## monoclinic CrWB8 (No. 12), ε_biax = +1.6% in the (010) plane
GGA-PBEsol results
average volume per atom: 8.1 Å3/atom

## tetragonal Cu2NF (No. 115)
SevenNet-0 (machine-learned potential) results
average volume per atom: 11.9 Å3/atom

## ZrSi3O8 (P-4m2), at 12 GPa
rigid-ion Morse (force field) results
average volume per atom: 10.0 Å3/atom

## trigonal ZrSSe (No. 156)
PBE+D3(BJ) results
average volume per atom: 23.1 Å3/atom

## PtNiCu2 (Cm)
EAM (force field) results
average volume per atom: 11.7 Å3/atom

## C49 TiSi2 (No. 63), +1% [010] uniaxial strain
GGA-PBE results
average volume per atom: 14.4 Å3/atom
experimental value: unstrained TiSi2 (Fddd): volume 14.14 Å³/atom (diffraction)

## monoclinic SnGe2Si3N8 (No. 5), ε_biax = -2% in the (001) plane
SevenNet-l3i5 (machine-learned potential) results
average volume per atom: 11.0 Å3/atom

## orthorhombic Sn2CuAg5 (No. 25), -1% [010] uniaxial strain
r²SCAN results
average volume per atom: 18.0 Å3/atom

## orthorhombic GaGd (No. 63)
PET-OMat-S (machine-learned potential) results
average volume per atom: 24.7 Å3/atom

## orthorhombic NiSi (No. 62), external pressure of 4 GPa
PET-OMat-S (machine-learned potential) results
average volume per atom: 11.8 Å3/atom
experimental value: NiSi (Pnma) at ambient pressure: volume 12.15 Å³/atom (diffraction)

## orthorhombic GaIn2PAs2 (No. 71)
GGA-PBEsol results
average volume per atom: 20.6 Å3/atom

## hexagonal BiCoY2As (No. 194)
GGA-PBE results
average volume per atom: 23.2 Å3/atom

## rhombohedral MoZr4C5 (No. 166)
PET-OMAD-S (machine-learned potential) results
average volume per atom: 12.1 Å3/atom

## monoclinic SiGe3O8 (No. 5), -1% [010] uniaxial strain
r²SCAN results
average volume per atom: 14.4 Å3/atom

## half-Heusler SnAuSc (No. 216)
GGA-PBEsol results
average volume per atom: 22.0 Å3/atom
experimental value: volume 22.04 Å³/atom (diffraction)

## tetragonal GaInAg2Se4 (No. 82), ε_biax = +2.4% in the (110) plane
GGA-PBEsol results
average volume per atom: 26.5 Å3/atom

## cubic Al (No. 225)
LAK results
average volume per atom: 15.8 Å3/atom
experimental value: volume 16.60 Å³/atom (diffraction)

## WSTe (P-6m2), -2.4% biaxial strain in the (0001) plane
PBE+D3(BJ) results
average volume per atom: 19.7 Å3/atom

## rhombohedral AlCu7 (No. 166)
GFN1-xTB (tight binding) results
average volume per atom: 14.8 Å3/atom

## tetragonal Ga2PSb (No. 115), ε_biax = +3% in the (001) plane
GGA-PBEsol results
average volume per atom: 24.9 Å3/atom

## orthorhombic Sn2GeSi (No. 25), ε_biax = +1.5% in the (001) plane
GGA-PBEsol results
average volume per atom: 28.0 Å3/atom

## cubic Mn2Y2O7 (No. 227), ε_biax = +1% in the (110) plane
SevenNet-0 (machine-learned potential) results
average volume per atom: 11.7 Å3/atom
experimental value: unstrained Mn2Y2O7 (Fd-3m): volume 11.06 Å³/atom (298 K, diffraction)

## tetragonal Pb5SeTe4 (No. 139)
GGA-PBE results
average volume per atom: 34.4 Å3/atom

## rhombohedral FeBiS3 (No. 160), external pressure of 8 GPa
GGA-PBEsol results
average volume per atom: 16.9 Å3/atom

## MgSnO3 (Pnma)
GGA-PBE results
average volume per atom: 11.4 Å3/atom

## monoclinic SnGe3Si2N8 (No. 6), ε_biax = -0.5% in the (010) plane
MACE-MPA-0+D3(BJ) (machine-learned potential) results
average volume per atom: 12.3 Å3/atom

## rutile TiO2 (No. 136), +1% [001] uniaxial strain
PET-OMAD-S (machine-learned potential) results
average volume per atom: 10.3 Å3/atom
experimental value: unstrained TiO2 (P42/mnm): volume 10.41 Å³/atom (diffraction)

## orthorhombic Sn2S3Se (No. 44), +1.2% [100] uniaxial strain
PET-OMAD-S (machine-learned potential) results
average volume per atom: 23.9 Å3/atom

## rhombohedral Zr3BaO6 (No. 155), external pressure of 10 GPa
LDA results
average volume per atom: 12.5 Å3/atom

## tetragonal AlGaPtPd (No. 99)
SevenNet-l3i5 (machine-learned potential) results
remark: doubtful: it relaxed to a cell whose proportions differ from the given one's by over 8%
average volume per atom: 14.9 Å3/atom

## LiAlTe2 (I-42d)
PET-OMat-S (machine-learned potential) results
average volume per atom: 30.7 Å3/atom

## Ga5AlP6 (Cm)
PBE+D3 results
average volume per atom: 20.9 Å3/atom